Computed values

compound	space group	case	method	volume [Å³ per atom]	measured
Zr2Ag	I4/mmm	at 6 GPa	PET-OMAD-S (machine-learned potential)	19	Zr2Ag (I4/mmm) at ambient pressure: volume 21.08 Å³/atom (diffraction)
TaC	F-43m	-	PBE	14	TaC (Fm-3m): volume 11.04 Å³/atom (diffraction)
ordered Ge0.2Si0.8C	I-4m2	-	GFN1-xTB (tight binding)	11	-
Lu3ZrS4	Pm-3m	-	SevenNet-0 (machine-learned potential)	19	-
Tb2BiO2	I4/mmm	ε_biax = -3% in the (100) plane	PET-OMat-S (machine-learned potential)	20	-
B2 YZn	Pm-3m	-	RPBE	24	volume 22.56 Å³/atom (diffraction)
Al4NPAs2	Cm	ε_biax = +1.5% in the (001) plane	GFN1-xTB (tight binding)	19	-
rhombohedral potassium niobate	R3m	-2% axial strain in the [0001] direction	LDA	12	unstrained KNbO3 (P4mm): volume 12.98 Å³/atom (diffraction)